* HfZrCl8 (P2), at p = 4 GPa: vdW-DF-cx calculated bandgap 3.03 eV
* Ta4NbC5 (R-3m), (0001) in-plane biaxial strain of +2%: optB88-vdW calculated bandgap 0.00 eV
* Cs2RhCl3I3 (R3m): PW91 calculated bandgap 0.00 eV
* MgZn3O4 (P3m1), (0001) in-plane biaxial strain of -1.2%: HSE06@PBE calculated bandgap 2.99 eV; vs observed: MgZn3O4 (alloy, P63mc): band gap 3.83 eV (film, optical absorption)
* Nb2Cu (P4/mmm): PBEsol calculated bandgap 0.00 eV
* GeSnO3 (Amm2): GW (G0W0@PBE) calculated bandgap 2.27 eV
* HgPbSe2 (P4/mmm): vdW-DF2 calculated bandgap 0.00 eV
* zinc-blende HgSe, at p = 1 GPa: PBEsol calculated bandgap 0.00 eV; vs observed: HgSe (F-43m) at ambient pressure: band gap 0.0 eV (zero-gap material)
* GeSiO3 (Amm2): r2SCAN calculated bandgap 3.19 eV
* Tl3SbCl6 (Fm-3m): HSE06@PBE calculated bandgap 1.96 eV
* Al3PAs2 (I-4m2), +2.25% axial strain along [100] at fixed cross-section: LDA calculated bandgap 1.21 eV
* MgZnTe2 (P-4m2), on the lattice of CdZnTe2: B3LYP calculated bandgap 2.83 eV